[DFT-HSE06] TlSe-type indium monotelluride, +2.4% [001] uniaxial strain, lateral dimensions fixed: calculated lowest direct band-gap energy E_dir = 0.506 eV, median of the energy distribution of optical transitions = 3.419 eV [experiment: unstrained InTe (tetragonal TlSe-type, I4/mcm): band gap = 0.4 eV (77 K, scanning tunnelling spectroscopy)]
[DFT-PBEsol] VMoN2 (space group P-6m2): V/N = 9.1 Å3/atom
[DFT-PBEsol] ZrCaSeO6 (space group P312, trigonal): εs = 16.4
[DFT (LDA)] ReSnS2Se2 (space group Pm, monoclinic), P = 4 GPa: D(E) averaged from about 0.2 eV below to about 0.2 eV above EF = 0.600 states/eV per atom